Calculated properties

Ca4Bi6O13 (Amm2)
functional: DFT (r2SCAN)
lattice parameter a: 7.230 Å
unit-cell parameter b: 17.47 Å
cell parameter along the c axis: 5.935 Å
D_calc: 7.185 g/cc
average nearest-neighbour interatomic distance: 2.149 Å
experimental value: a = 7.231 Å (powder X-ray diffraction, on the paper's own axes)

Ni8B3C (P422)
functional: DFT-PBEsol
D_calc: 8.420 g/cc
average nearest-neighbour interatomic distance: 2.086 Å
lattice parameter a: 4.877 Å
cell parameter along the c axis: 4.262 Å
mean distance d_avg of the 4 nearest atoms from the Ni site: 2.098 Å